Relaxed structures from a DFT study of interstitial Mn in SrTiO3 (Pm-3m)

They can include metastable forms and reference structures, such as a clean host or a free molecule. Learned potentials proposed many of the starting structures, and made any amorphous part.

A periodic cell (1 Mn, 36 O, 12 Sr and 12 Ti atoms, charge +7), relaxed in HSE06 with forces of up to 0.17 eV/Å left:
61
Lattice="3.9067 7.8133 3.9067 3.9067 3.9067 -7.8133 -3.9067 7.8133 -3.9067" pbc="T T T"
Ti 2.011 9.654 -9.676
Sr -0.007 11.726 -7.867
O 1.92 13.627 -7.854
Sr 3.899 7.77 -7.814
O -1.949 9.759 -7.785
O 2.006 9.802 -7.824
Ti -2.016 9.909 -5.966
O 3.903 5.818 -5.882
Ti 1.816 5.928 -5.891
O 1.978 7.814 -5.907
O 3.909 9.735 -5.913
Ti 1.842 9.755 -5.872
O 1.945 11.713 -5.862
O 5.771 11.75 -5.904
Ti 1.94 13.553 -5.877
Ti 5.785 13.67 -5.916
O 3.861 13.784 -5.906
O 1.939 15.619 -5.873
O 3.851 17.528 -5.853
O -0.044 5.983 -5.768
O -0.016 9.694 -5.789
O 0.042 13.716 -5.796
O -1.995 7.828 -5.703
O 2.114 9.76 -3.964
O 5.751 9.77 -3.955
Sr 3.833 11.696 -3.96
Sr 0.007 3.967 -3.904
O 2.113 5.868 -3.948
O -2.009 5.963 -3.894
Mn -1.976 7.791 -3.876
Sr 3.995 7.819 -3.898
O -2.08 9.632 -3.854
Sr 0.012 11.686 -3.934
Sr 7.193 11.745 -3.939
O 1.994 13.683 -3.883
O 5.791 13.693 -3.903
Sr 3.898 15.62 -3.931
Sr 0.604 7.83 -3.841
O -1.936 7.794 -2.081
Ti 1.952 13.531 -2.062
O -1.907 3.922 -1.977
O 0.045 5.866 -2.026
O 0.045 9.742 -2.025
O -1.893 11.707 -1.981
O 5.755 11.718 -1.954
O 0.005 13.745 -1.968
O 1.989 3.903 -1.914
Ti 1.993 5.877 -1.909
O 2.011 7.807 -1.902
Ti 2.067 9.742 -1.875
O 3.935 9.682 -1.894
Ti -1.781 9.866 -1.87
Ti 5.857 9.863 -1.943
O 1.996 11.725 -1.941
O 1.878 5.848 0.018
Sr 0.035 7.816 -0.03
Sr 3.879 7.82 0.01
O 1.937 9.807 -0.012
Sr 0.047 11.783 0.016
Ti 2.044 5.844 1.913
O 3.9 9.71 1.953

A periodic cell (1 Mn, 36 O, 12 Sr and 12 Ti atoms, charge +5, net moment 2 μB), relaxed in HSE06:
61
Lattice="3.9067 7.8133 3.9067 3.9067 3.9067 -7.8133 -3.9067 7.8133 -3.9067" pbc="T T T"
Ti 1.812 9.716 -9.766
O 1.794 11.707 -9.767
Ti 1.851 13.534 -9.731
Sr 0 7.823 -7.812
Sr 3.758 7.771 -7.786
O 1.967 9.782 -7.826
Sr -0.078 11.691 -7.77
O 1.727 13.624 -7.787
O 3.95 13.936 -6.125
Ti 1.797 9.695 -5.951
O -0.053 9.852 -5.983
Ti 2.127 13.846 -6.011
O 3.844 5.922 -5.936
Ti -2.083 9.753 -5.925
O 5.743 11.778 -5.931
O 1.71 15.599 -5.869
O 2.043 3.92 -5.823
O 1.901 7.867 -5.774
O 5.662 7.927 -5.827
O 3.889 9.712 -5.799
O 2.524 11.619 -5.773
Ti 5.855 13.735 -5.848
O 3.875 17.425 -5.813
O 0.04 5.82 -5.656
Ti 1.996 5.867 -5.699
O 0.566 12.907 -5.258
Mn 1.738 11.97 -4.186
O -2.082 9.654 -3.958
O 1.666 10.091 -4.006
O 5.803 13.75 -3.972
Sr -0.078 7.902 -3.903
Sr 3.916 7.886 -3.947
O 5.978 9.837 -3.922
O 2.452 13.601 -3.946
O 2.187 5.861 -3.834
Sr -0.758 11.572 -3.788
Sr 4.387 11.763 -3.824
O 1.78 11.834 -2.317
O -0.052 6.022 -2.086
O 2.015 7.882 -2.073
O 3.869 9.91 -2.126
O -0.023 13.754 -2.101
O 1.998 15.613 -2.067
O 1.776 3.921 -1.969
O -1.81 3.956 -1.98
Ti 1.949 9.744 -1.954
Ti 1.683 5.859 -1.949
O -0.147 9.764 -1.917
Ti 5.817 9.803 -1.933
Ti 2.048 13.771 -1.886
O 1.991 9.901 -0.153
Sr 0.014 11.793 -0.157
O 1.874 5.939 -0.093
O 5.756 9.767 -0.055
O 1.84 13.659 -0.057
Sr 0.006 0.038 -0.003
Sr 0.02 7.841 -0.035
Sr 3.842 7.809 -0.008
Sr 3.877 11.697 -0.007
O 3.867 9.674 1.87
Ti 2.058 5.939 1.975

A periodic cell (1 Mn, 36 O, 12 Sr and 12 Ti atoms, charge +7), relaxed in DD-RSH-CAM with forces of up to 0.12 eV/Å left:
61
Lattice="3.9067 7.8133 3.9067 3.9067 3.9067 -7.8133 -3.9067 7.8133 -3.9067" pbc="T T T"
Ti 1.827 13.548 -9.823
O 0.023 9.722 -9.609
O 1.896 11.728 -9.632
O 2.065 15.499 -9.199
Sr 0.102 7.867 -7.86
Sr 3.874 7.81 -7.819
O 2.027 9.741 -7.755
Sr 3.914 11.607 -7.782
Sr -0.005 11.714 -7.818
O 1.424 13.794 -7.674
Mn 2.156 15.396 -7.399
O 3.282 14.624 -6.494
Ti 1.881 5.831 -6.056
O 3.85 5.907 -6.006
O 1.838 7.788 -5.919
O -1.858 7.862 -5.861
Ti 1.919 9.688 -5.895
Ti -1.869 9.827 -5.875
O 0 9.882 -5.917
O 0.044 5.8 -5.79
Ti 5.786 9.747 -5.831
O 2.129 11.736 -5.838
O 3.923 9.64 -5.668
O 5.87 11.578 -5.691
Ti 1.687 13.453 -5.692
O -0.075 13.403 -5.521
Sr 3.401 7.7 -4.057
O 5.633 13.664 -3.989
O 2.217 13.777 -3.967
Sr 0.167 3.985 -3.873
O -1.856 5.964 -3.865
Sr -0.05 7.738 -3.932
O 1.767 9.613 -3.871
Sr 3.911 11.665 -3.939
O 1.988 5.744 -3.796
O 6.167 9.406 -3.774
O -1.9 9.781 -3.827
Sr -0.098 11.588 -3.805
O 5.118 8.052 -2.146
O 5.923 11.682 -2.075
O -1.846 3.873 -1.985
Ti 1.911 5.743 -1.954
Ti 1.741 9.466 -2.001
O 0.265 13.511 -2.046
Ti 2.064 13.924 -2.024
O 1.829 3.837 -1.897
Ti -1.855 5.852 -1.923
O 0.008 5.899 -1.865
O 2.042 7.676 -1.861
O 3.55 10.254 -1.914
O 2.526 11.286 -1.893
O -0.045 9.71 -1.807
Ti 6.055 9.895 -1.846
Sr 0.791 11.81 -0.261
O 5.795 9.763 -0.008
Sr 0.059 15.552 -0.021
Sr 3.817 7.745 0.057
O 1.876 9.563 0.142
O 1.881 5.653 0.197
Ti 2.205 9.761 1.928
O 3.947 9.64 2.026

A periodic cell (1 Mn, 36 O, 12 Sr and 12 Ti atoms, charge +7, net moment 2 μB), relaxed in DD-RSH-CAM with forces of up to 0.13 eV/Å left:
61
Lattice="3.9067 7.8133 3.9067 3.9067 3.9067 -7.8133 -3.9067 7.8133 -3.9067" pbc="T T T"
O 1.893 11.702 -9.716
O 2.042 15.583 -9.51
Sr 0.082 7.802 -7.848
Sr 3.873 7.806 -7.77
O 1.953 9.754 -7.786
Sr 3.897 11.622 -7.769
Sr 0.003 11.711 -7.806
O 1.671 13.72 -7.758
Mn 2.03 15.575 -7.668
O 3.394 14.279 -6.366
Ti 1.871 5.806 -5.981
O 2.061 3.868 -5.902
O -1.85 7.839 -5.883
O 1.847 7.804 -5.899
Ti 1.898 9.721 -5.91
Ti -1.872 9.825 -5.884
Ti 5.767 9.784 -5.888
O -0.012 9.879 -5.894
O 0.054 5.8 -5.82
O 3.916 5.916 -5.817
O 3.886 9.673 -5.775
O 2.098 11.734 -5.847
O 1.655 15.649 -5.85
O 3.932 17.463 -5.833
O 5.822 11.637 -5.721
O -0.067 13.474 -5.662
Ti 1.727 13.492 -5.61
Sr -0.056 7.737 -3.954
Sr 3.328 7.75 -4.035
O -1.822 5.904 -3.888
O 1.784 9.65 -3.859
O -1.937 9.754 -3.884
Sr 3.924 11.62 -3.905
O 2.102 13.593 -3.856
O 5.753 13.649 -3.935
Sr 0.172 3.98 -3.84
O 1.944 5.788 -3.82
O 5.85 9.587 -3.791
Sr -0.11 11.649 -3.801
Ti -2.04 9.634 -2.085
O -1.83 3.864 -1.955
Ti 1.718 9.497 -1.996
O 1.841 3.86 -1.883
Ti -1.836 5.848 -1.905
Ti 1.916 5.761 -1.942
O 0.007 5.907 -1.853
O 2.051 7.721 -1.89
O 0.185 13.577 -1.932
Ti 2.017 13.895 -1.944
O -0.071 9.732 -1.815
Ti 6.085 9.854 -1.84
O 3.528 10.263 -1.847
O 2.503 11.3 -1.839
Sr 0.757 11.761 -0.137
Sr 3.829 7.781 0.047
O 5.833 9.786 -0.003
Sr 0.006 15.538 -0.021
O 1.915 5.772 0.118
O 1.831 9.576 0.15
O 3.953 9.622 1.974
Ti 2.203 9.739 1.952

A periodic cell (1 Mn, 36 O, 12 Sr and 12 Ti atoms, charge +5, net moment 6 μB), relaxed in DD-RSH-CAM with forces of up to 0.12 eV/Å left:
61
Lattice="3.9067 7.8133 3.9067 3.9067 3.9067 -7.8133 -3.9067 7.8133 -3.9067" pbc="T T T"
Ti 1.879 9.742 -9.784
O 1.864 11.733 -9.764
Ti 1.943 13.594 -9.762
O 1.99 5.913 -7.851
Sr 3.799 7.773 -7.832
O 1.943 9.782 -7.816
Sr -0.04 11.685 -7.829
Sr 3.882 11.715 -7.808
O 1.839 13.664 -7.791
Ti 1.862 9.698 -5.96
Ti -2.013 9.76 -5.96
Ti 2.098 13.784 -5.971
O 3.88 5.946 -5.867
O -0.054 9.793 -5.904
Ti 5.695 9.753 -5.873
O 3.919 13.701 -5.93
O 1.936 15.629 -5.861
O 3.898 17.541 -5.852
O 2.029 3.934 -5.85
Ti 2.049 5.887 -5.782
O 1.911 7.858 -5.823
O 3.876 9.795 -5.845
O 1.953 11.739 -5.781
Sr -0.664 11.64 -3.961
O 1.935 13.589 -3.969
O 2.02 5.887 -3.886
Sr -3.84 7.864 -3.876
Sr -0.023 7.906 -3.886
Sr 3.903 7.895 -3.924
O -2.037 9.726 -3.93
O 5.889 9.784 -3.919
O 1.849 9.92 -3.928
Mn 1.903 11.756 -3.948
Sr 4.504 11.775 -3.879
Sr 3.923 15.607 -3.94
O 1.796 11.792 -2.107
O -1.926 3.941 -1.973
O 1.829 3.917 -2.001
Ti 1.744 5.872 -1.983
O -0.054 5.952 -2.022
O 1.933 7.857 -2.005
O 3.878 9.837 -2.014
Ti 5.874 9.765 -1.956
O -0.013 13.705 -2.031
O 3.913 13.66 -1.96
O 1.896 15.604 -2.023
O 3.869 5.852 -1.944
O -0.078 9.748 -1.927
Ti 1.951 9.69 -1.883
Ti 2.1 13.771 -1.87
O 1.903 5.873 -0.065
O 1.957 9.831 -0.053
Sr -0.001 11.757 -0.067
Sr 3.875 7.826 -0.03
O 5.821 9.76 -0.037
Sr 3.918 11.7 -0.037
O 1.918 13.684 -0.038
O 2.012 7.815 1.919
Ti 2.024 9.804 1.933
O 3.887 9.76 1.877
O 1.954 3.965 1.952

A periodic cell (1 Mn, 36 O, 12 Sr and 12 Ti atoms, charge +3, net moment 4 μB), relaxed in DD-RSH-CAM:
61
Lattice="3.9067 7.8133 3.9067 3.9067 3.9067 -7.8133 -3.9067 7.8133 -3.9067" pbc="T T T"
Ti 1.956 9.673 -9.684
Ti 1.95 13.751 -9.693
Sr -0.029 11.736 -7.874
Sr -0.007 7.785 -7.775
Sr 3.864 7.751 -7.802
O 1.918 9.798 -7.849
O 1.953 13.65 -7.84
Sr 3.883 15.666 -7.807
O 3.908 9.698 -5.954
Ti -1.995 9.848 -5.965
Ti 1.933 5.853 -5.871
O 3.902 5.877 -5.877
O 1.941 7.814 -5.887
O 0.017 9.813 -5.854
Ti 1.942 9.814 -5.876
O 2.03 11.725 -5.864
O 5.738 11.72 -5.89
O 0.003 13.571 -5.875
Ti 1.935 13.666 -5.871
Ti 5.799 13.679 -5.908
O 3.876 13.765 -5.865
O 1.848 15.611 -5.877
O 3.863 17.523 -5.887
O -1.918 7.811 -5.755
Sr 7.185 11.683 -3.954
Sr 0.007 3.957 -3.94
O 1.971 5.84 -3.905
O -1.964 5.97 -3.912
Mn -1.968 7.808 -3.916
Sr 0.598 7.838 -3.881
Sr 3.956 7.828 -3.915
O -1.969 9.646 -3.922
O 5.757 9.735 -3.915
O 2.027 9.787 -3.919
Sr -0.012 11.668 -3.934
Sr 3.823 11.693 -3.92
O 1.925 13.686 -3.9
O 5.814 13.682 -3.928
O 1.959 17.538 -3.892
O -2.015 7.805 -2.078
O -1.925 3.924 -1.998
O 0.002 9.703 -1.997
Ti 5.834 9.706 -1.959
O -1.921 11.694 -2.005
Ti 1.916 13.585 -2.048
O 3.886 13.647 -1.956
O 1.896 3.878 -1.929
Ti 1.977 5.842 -1.928
O 0.002 5.899 -1.949
O 2.045 7.802 -1.944
Ti 1.978 9.775 -1.899
O 3.878 9.824 -1.88
O 1.894 11.736 -1.921
O 5.845 11.71 -1.947
O -0.027 13.727 -1.93
O 1.984 5.849 -0.016
Sr 0.001 7.81 -0.026
Sr 3.871 7.806 0.002
O 1.895 9.767 -0.004
Ti 1.891 5.84 1.876
O 3.878 9.716 1.929

A periodic cell (1 Mn, 36 O, 12 Sr and 12 Ti atoms, charge +2, net moment 3 μB), relaxed in DD-RSH-CAM with forces of up to 0.20 eV/Å left:
61
Lattice="3.9067 7.8133 3.9067 3.9067 3.9067 -7.8133 -3.9067 7.8133 -3.9067" pbc="T T T"
Ti 1.955 9.7 -9.712
Ti 1.945 13.72 -9.72
O 1.937 9.791 -7.851
Sr -0.025 11.73 -7.877
Sr 3.866 7.749 -7.809
Sr -0.014 7.791 -7.77
O 1.942 13.665 -7.84
Sr 3.887 15.675 -7.819
Ti 1.932 5.853 -5.872
O 3.896 5.869 -5.883
O 1.957 7.81 -5.889
O 3.911 9.711 -5.942
Ti -1.998 9.822 -5.936
O 0.029 9.807 -5.874
Ti 1.94 9.808 -5.89
O 2.023 11.723 -5.872
O 5.749 11.722 -5.908
O 0.003 13.585 -5.862
Ti 1.933 13.666 -5.871
Ti 5.798 13.689 -5.906
O 3.877 13.752 -5.879
O 1.857 15.613 -5.867
O 3.855 17.529 -5.866
O -1.943 7.81 -5.8
Sr 7.187 11.684 -3.954
Sr 0.001 3.961 -3.934
O 1.987 5.845 -3.907
O -1.977 5.926 -3.911
Mn -1.962 7.808 -3.917
Sr 0.588 7.838 -3.88
Sr 3.962 7.825 -3.915
O -1.958 9.69 -3.922
O 5.762 9.725 -3.913
O 2.023 9.795 -3.92
Sr -0.02 11.657 -3.924
Sr 3.818 11.696 -3.919
O 1.937 13.671 -3.9
O 5.798 13.679 -3.926
O 1.942 17.544 -3.889
O -1.944 3.927 -1.982
O 0.007 5.873 -1.952
O -1.991 7.806 -2.034
O 0.008 9.734 -1.972
O -1.942 11.691 -1.992
Ti 1.92 13.616 -2.022
O -0.03 13.696 -1.955
O 1.916 3.875 -1.945
Ti 1.974 5.831 -1.929
O 2.035 7.801 -1.928
Ti 5.834 9.713 -1.946
Ti 1.974 9.786 -1.902
O 3.876 9.81 -1.892
O 1.916 11.739 -1.935
O 5.83 11.713 -1.942
O 3.896 13.655 -1.949
O 1.969 5.827 -0.017
Sr -0.004 7.814 -0.04
Sr 3.872 7.801 0.014
O 1.911 9.789 -0.002
Ti 1.893 5.83 1.88
O 3.876 9.742 1.932

A periodic cell (1 Mn, 36 O, 12 Sr and 12 Ti atoms, charge +1, net moment 2 μB), relaxed in DD-RSH-CAM with forces of up to 0.12 eV/Å left:
61
Lattice="3.9067 7.8133 3.9067 3.9067 3.9067 -7.8133 -3.9067 7.8133 -3.9067" pbc="T T T"
Ti 1.952 9.696 -9.72
O -0.036 9.799 -9.748
Ti 1.93 13.719 -9.715
O 1.965 9.754 -7.861
Sr -0.027 11.728 -7.866
O 1.89 13.66 -7.905
Sr -0.024 7.795 -7.769
Sr 3.858 7.764 -7.802
Sr 3.876 15.675 -7.822
O 3.897 5.801 -5.953
Ti 1.923 5.854 -5.867
O 2.017 7.787 -5.883
O 0.025 9.726 -5.902
O 3.913 9.745 -5.912
Ti 5.788 9.738 -5.921
Ti -2.018 9.826 -5.924
Ti 1.93 9.819 -5.893
O 1.967 11.644 -5.887
Ti 1.929 13.666 -5.871
O 3.908 13.699 -5.946
Ti 5.775 13.688 -5.909
O 1.925 15.692 -5.858
O 0.001 5.91 -5.79
O -2.011 7.816 -5.801
O -0.028 13.637 -5.8
Sr -0.005 3.951 -3.936
O 2.035 5.838 -3.901
O -2.019 5.927 -3.901
Mn -1.963 7.807 -3.92
Sr 0.587 7.814 -3.9
Sr 3.966 7.833 -3.897
O -1.903 9.688 -3.938
O 5.786 9.739 -3.939
O 2.006 9.781 -3.902
Sr -0.02 11.658 -3.919
Sr 3.801 11.686 -3.922
Sr 7.199 11.712 -3.926
O 5.754 13.686 -3.941
O 1.996 13.676 -3.837
O 0.003 5.818 -1.992
O -1.909 7.8 -2.039
O 5.777 11.735 -1.95
O -0.033 13.639 -1.983
Ti 1.909 13.614 -2.029
O -0.015 1.986 -1.936
O 1.974 3.881 -1.926
Ti 1.981 5.831 -1.918
O 1.988 7.804 -1.917
Ti 5.829 9.703 -1.934
O 0.024 9.791 -1.944
Ti 1.967 9.784 -1.905
O 3.885 9.775 -1.927
O 1.973 11.73 -1.909
O 1.921 5.843 -0.017
Sr -0.01 7.808 -0.04
Sr 3.865 7.801 0.012
O 1.968 9.772 -0.004
O 5.829 9.766 0.023
O 1.917 3.887 1.886
O 1.898 7.814 1.895
O 1.913 11.734 1.901

A periodic cell (1 Mn, 36 O, 12 Sr and 12 Ti atoms, charge +7, net moment 6 μB), relaxed in DD-RSH-CAM with forces of up to 0.20 eV/Å left:
61
Lattice="3.9067 7.8133 3.9067 3.9067 3.9067 -7.8133 -3.9067 7.8133 -3.9067" pbc="T T T"
Ti 2.017 9.662 -9.672
Sr -0.003 11.734 -7.884
O 1.916 13.636 -7.852
Sr 3.895 7.77 -7.82
O 1.995 9.783 -7.818
Ti -2.019 9.933 -5.974
O 3.907 5.833 -5.887
Ti 1.794 5.928 -5.884
O 1.971 7.817 -5.892
Ti 1.814 9.738 -5.873
O 3.909 9.73 -5.92
O 1.933 11.703 -5.869
O 5.776 11.746 -5.905
Ti 1.935 13.525 -5.881
Ti 5.781 13.674 -5.919
O 3.865 13.767 -5.909
O 1.937 15.62 -5.863
O 3.836 17.531 -5.855
O -0.058 6.008 -5.781
O -0.031 9.682 -5.805
O 0.044 13.716 -5.811
O -1.99 7.829 -5.749
O 2.087 9.762 -3.959
O 5.751 9.773 -3.961
Sr 3.832 11.678 -3.974
Sr 3.91 15.614 -3.951
O 1.945 1.975 -3.888
Sr 0 3.98 -3.891
O 2.083 5.872 -3.941
O -1.993 5.97 -3.892
Mn -1.978 7.794 -3.863
Sr 3.996 7.82 -3.893
O -2.038 9.629 -3.856
Sr 0.006 11.669 -3.938
Sr 7.169 11.751 -3.939
O 1.986 13.647 -3.893
O 5.796 13.701 -3.896
Sr 0.605 7.826 -3.817
O -1.937 7.793 -2.062
Ti 1.952 13.509 -2.07
O -1.916 3.919 -1.981
O 0.038 5.864 -1.994
O 0.055 9.741 -1.994
O -1.873 11.711 -1.974
O 5.749 11.731 -1.961
O 0.025 13.764 -1.961
O 1.988 3.913 -1.909
Ti 2 5.871 -1.908
O 2.014 7.809 -1.897
Ti 2.069 9.743 -1.879
O 3.933 9.679 -1.903
Ti -1.759 9.866 -1.866
Ti 5.85 9.884 -1.94
O 2.003 11.72 -1.93
O 1.908 5.851 0.02
Sr 0.04 7.814 -0.033
Sr 3.86 7.824 0.002
O 1.961 9.801 -0.003
Sr 0.056 11.793 0.019
Ti 2.068 5.845 1.905
O 3.92 9.694 1.968

A periodic cell (36 O, 12 Sr and 12 Ti atoms), relaxed in DD-RSH-CAM with forces of up to 0.15 eV/Å left:
60
Lattice="3.9067 7.8133 3.9067 3.9067 3.9067 -7.8133 -3.9067 7.8133 -3.9067" pbc="T T T"
Ti 1.917 9.74 -9.764
O 0.013 9.759 -9.765
Ti 1.943 13.646 -9.766
Sr 3.9 7.797 -7.808
O 1.965 9.774 -7.823
Sr -0.009 11.717 -7.797
Sr 3.898 11.715 -7.798
O 1.951 13.679 -7.824
Sr 3.903 15.607 -7.801
Sr 3.901 19.522 -7.805
O 1.972 3.909 -5.871
O 3.906 5.884 -5.877
O -1.942 7.817 -5.862
O 1.935 7.814 -5.878
O 3.904 9.747 -5.859
Ti -1.945 9.763 -5.855
O -0.009 9.782 -5.872
Ti 1.965 9.763 -5.854
O 1.97 11.718 -5.864
O 5.842 11.725 -5.874
O 0.011 13.661 -5.862
Ti 1.937 13.672 -5.86
O 3.905 13.695 -5.875
O 1.941 15.634 -5.871
Ti 1.949 5.851 -5.835
Ti 5.867 9.738 -5.841
Ti 5.858 13.645 -5.837
O 1.965 5.864 -3.93
Sr -0.005 7.803 -3.903
Sr 3.892 7.797 -3.896
O -1.955 9.774 -3.917
O 1.949 9.766 -3.916
O 5.866 9.77 -3.917
Sr -0.004 11.715 -3.91
Sr 3.902 11.723 -3.907
O 1.956 13.674 -3.911
O 5.854 13.673 -3.925
Sr 3.901 15.611 -3.901
O -1.934 3.922 -1.963
O 1.939 3.909 -1.968
O 0.019 5.886 -1.969
O -1.962 7.83 -1.962
O 1.981 7.818 -1.963
O 0.001 9.756 -1.961
O 3.917 9.789 -1.968
O -1.935 11.731 -1.962
O 1.937 11.723 -1.967
O -0.004 13.693 -1.964
Ti 1.955 13.668 -1.954
O 3.904 13.656 -1.955
Ti 1.922 5.853 -1.927
Ti 1.93 9.76 -1.941
Ti 5.83 9.763 -1.943
O 1.95 5.861 -0.015
Sr 3.9 7.804 0.008
O 1.954 9.77 -0.018
O 5.854 9.768 -0.011
Sr 3.89 11.712 0.017
O 1.949 13.679 -0.007
O 3.898 9.751 1.945

A periodic cell (1 Mn, 36 O, 12 Sr and 12 Ti atoms, charge +5, net moment 2 μB), relaxed in HSE06 with forces of up to 0.23 eV/Å left:
61
Lattice="3.9067 7.8133 3.9067 3.9067 3.9067 -7.8133 -3.9067 7.8133 -3.9067" pbc="T T T"
Ti 1.883 9.732 -9.772
O 1.877 11.738 -9.776
Ti 1.913 13.59 -9.76
O 1.973 5.909 -7.868
Sr 3.784 7.776 -7.829
O 1.936 9.788 -7.822
Sr -0.059 11.696 -7.838
O 1.798 13.663 -7.79
Ti 1.784 9.7 -5.967
Ti 2.08 13.789 -5.97
O 3.856 5.899 -5.887
O 5.668 7.908 -5.904
Ti -2.053 9.77 -5.917
O -0.049 9.836 -5.902
O 5.79 11.743 -5.909
O -0.026 13.607 -5.862
O 3.905 13.772 -5.948
O 1.909 15.624 -5.85
O 2.018 3.923 -5.836
Ti 2.023 5.884 -5.774
O 1.948 7.872 -5.829
O 3.901 9.771 -5.845
O 2.103 11.699 -5.791
O 3.901 17.527 -5.843
O 1.9 13.578 -3.979
O 2.003 5.886 -3.901
Sr -3.838 7.837 -3.881
Sr -0.039 7.88 -3.892
Sr 3.917 7.886 -3.908
O -2.055 9.731 -3.944
O 5.937 9.804 -3.922
O 1.845 9.901 -3.935
Sr -0.643 11.663 -3.904
Mn 1.925 11.734 -3.949
Sr 3.901 15.589 -3.923
Sr 4.486 11.76 -3.836
O 1.923 11.749 -2.113
O -1.903 3.94 -1.994
O 1.802 3.908 -1.981
Ti 1.771 5.875 -1.968
O -0.047 5.951 -2.001
O 1.916 7.866 -2.032
O 3.891 9.805 -2.018
O -0.011 13.676 -2.015
O 3.903 13.677 -1.977
O 1.953 15.621 -2.041
Ti 1.983 9.703 -1.888
O -0.118 9.831 -1.933
Ti 5.875 9.765 -1.917
Ti 2.027 13.775 -1.884
O 1.964 5.92 -0.09
O 1.941 9.827 -0.06
Sr 3.898 11.726 -0.051
Sr 0.027 11.76 -0.077
Sr 0.002 7.815 -0.01
Sr 3.886 7.805 -0.009
O 5.83 9.767 -0.033
O 1.919 13.685 -0.043
O 3.876 9.707 1.866
Ti 1.983 9.804 1.947
Ti 2.081 5.896 1.989

A periodic cell (1 Mn, 36 O, 12 Sr and 12 Ti atoms, charge +4, net moment 3 μB), relaxed in HSE06 with forces of up to 0.16 eV/Å left:
61
Lattice="3.9067 7.8133 3.9067 3.9067 3.9067 -7.8133 -3.9067 7.8133 -3.9067" pbc="T T T"
Ti 1.843 9.736 -9.782
O 1.866 11.732 -9.803
Ti 1.883 13.597 -9.771
O 1.99 5.916 -7.854
Sr 3.819 7.783 -7.804
O 1.948 9.819 -7.821
Sr -0.048 11.709 -7.843
Sr 3.901 11.704 -7.796
O 1.937 13.648 -7.821
Ti 1.961 9.7 -5.959
Ti 2.082 13.775 -5.982
O 2.022 3.928 -5.856
O 5.784 7.844 -5.85
O 1.931 7.863 -5.852
Ti -1.944 9.761 -5.931
O -0.065 9.768 -5.891
O 3.906 13.706 -5.92
O 1.851 15.607 -5.859
Ti 1.96 5.872 -5.774
O 3.883 5.913 -5.837
O 3.844 9.866 -5.817
O 1.787 11.782 -5.774
O 3.896 17.512 -5.85
Sr 3.912 7.882 -3.97
O 1.936 5.892 -3.927
Sr -3.861 7.842 -3.908
Sr -0.04 7.872 -3.92
O -2.043 9.755 -3.937
O 5.922 9.782 -3.932
O 1.865 9.905 -3.934
Sr -0.64 11.701 -3.892
Mn 1.918 11.745 -3.932
Sr 4.481 11.765 -3.9
O 2.016 13.583 -3.936
Sr 3.916 15.599 -3.915
O 1.926 11.735 -2.092
O -0.026 13.661 -2.06
O -1.916 3.945 -1.974
O 1.916 3.951 -2.01
Ti 1.756 5.875 -1.972
O -0.049 5.959 -2.026
O 2.043 7.825 -2.008
O -0.019 9.739 -1.965
O 3.921 9.837 -2.029
O 3.905 13.675 -1.961
O 1.921 15.619 -2.023
O 3.883 5.873 -1.93
Ti 1.905 9.691 -1.88
Ti 5.801 9.768 -1.927
Ti 1.963 13.771 -1.893
O 1.96 9.825 -0.058
Sr -0.016 11.754 -0.089
O 1.828 5.878 -0.038
Sr 3.869 7.795 0.031
O 5.83 9.77 -0.034
Sr 3.887 11.722 -0.04
O 1.891 13.665 -0.05
O 1.974 7.856 1.905
Ti 2.043 9.807 1.949
O 3.899 9.785 1.88
Ti 1.963 5.864 1.958

A periodic cell (1 Mn, 36 O, 12 Sr and 12 Ti atoms, charge +5, net moment 6 μB), relaxed in DD-RSH-CAM:
61
Lattice="3.9067 7.8133 3.9067 3.9067 3.9067 -7.8133 -3.9067 7.8133 -3.9067" pbc="T T T"
Ti 1.882 9.734 -9.773
O 1.867 11.739 -9.773
Ti 1.915 13.595 -9.753
O 1.964 5.915 -7.87
Sr -0.066 11.693 -7.854
Sr 3.789 7.76 -7.832
O 1.926 9.783 -7.82
O 1.804 13.662 -7.789
Ti 1.765 9.702 -5.968
Ti 2.098 13.791 -5.977
O 3.91 13.769 -5.965
O 3.854 5.905 -5.879
O 5.696 7.909 -5.892
Ti -2.063 9.767 -5.925
O -0.059 9.832 -5.906
O 5.786 11.74 -5.911
O -0.027 13.608 -5.864
O 1.911 15.624 -5.858
O 2.014 3.925 -5.833
Ti 2.017 5.888 -5.766
O 1.947 7.877 -5.83
O 3.888 9.788 -5.846
O 2.089 11.703 -5.785
O 3.897 17.531 -5.84
Mn 1.925 11.741 -3.951
O 1.94 13.581 -3.982
O 2.004 5.884 -3.895
Sr -3.838 7.846 -3.877
Sr -0.041 7.881 -3.877
Sr 3.924 7.887 -3.916
O -2.051 9.726 -3.942
O 5.938 9.805 -3.924
O 1.836 9.91 -3.938
Sr -0.662 11.65 -3.905
Sr 3.898 15.587 -3.929
Sr 4.509 11.762 -3.833
O 1.928 11.752 -2.114
O -1.908 3.939 -1.989
O 1.801 3.907 -1.979
Ti 1.755 5.873 -1.967
O -0.058 5.952 -1.998
O 1.915 7.862 -2.025
O 3.893 9.794 -2.03
O -0.005 13.683 -2.018
O 3.902 13.681 -1.961
O 1.956 15.623 -2.03
Ti 1.984 9.697 -1.892
O -0.117 9.815 -1.931
Ti 5.884 9.757 -1.915
Ti 2.027 13.78 -1.878
O 1.961 5.918 -0.092
O 1.955 9.823 -0.065
Sr 0.037 11.757 -0.083
Sr 0.005 7.819 -0.023
Sr 3.889 7.814 -0.001
O 5.819 9.767 -0.033
Sr 3.899 11.72 -0.049
O 1.91 13.685 -0.04
O 3.872 9.707 1.875
Ti 1.988 9.805 1.938
Ti 2.095 5.894 1.984
